Computed values

According to PBEsol, AuCuSn2 (P-3m1) (+1.5% biaxial strain in the (0001) plane) has a unit-cell edge length a of 4.288 Å, a length of lattice vector c of 15.69 Å, a theoretical density of 9.928 g/cc, an average nearest-neighbor distance ⟨dNN⟩ of 2.666 Å, a shortest Au–neighbor distance in the first coordination shell of 2.596 Å and a first-shell Au bond distance (max.) of 2.855 Å. According to LDA, Zn2GaAl3O8 (Cm) has a unit-cell edge length a of 16.95 Å, a b of 3.066 Å, a length of lattice vector c of 5.310 Å, a theoretical density of 4.954 g/cc, an average nearest-neighbor distance ⟨dNN⟩ of 1.887 Å and an angle β between the conventional lattice vectors a and c of 96.00 degrees. At the r2SCAN level, In3Ga2P2As3 (R3m) (ε_biax = +0.5% in the (0001) plane) shows a unit-cell edge length a of 4.155 Å, a length of lattice vector c of 50.77 Å, a theoretical density of 5.059 g/cc, an average nearest-neighbor distance ⟨dNN⟩ of 2.501 Å, a shortest Ga–neighbor distance in the first coordination shell of 2.445 Å and a first-shell Ga bond distance (max.) of 2.518 Å. According to r2SCAN, cubic LaCoO3 (P = 5 GPa) has a unit-cell edge length a of 3.783 Å, a theoretical density of 7.540 g/cc, an average nearest-neighbor distance ⟨dNN⟩ of 2.048 Å, a shortest Co–neighbor distance in the first coordination shell of 1.892 Å, a first-shell Co bond distance (max.) of 1.892 Å and a dilatation ΔV/V of -2.318 %. Experimentally, LaCoO3 (Pm-3m) at ambient pressure has a = 3.82 Å (diffraction). Experimentally, LaCoO3 (R-3c) at ambient pressure has a density of 7280 kg/m³, or 7.28 g/cm³ (298 K, from lattice constants).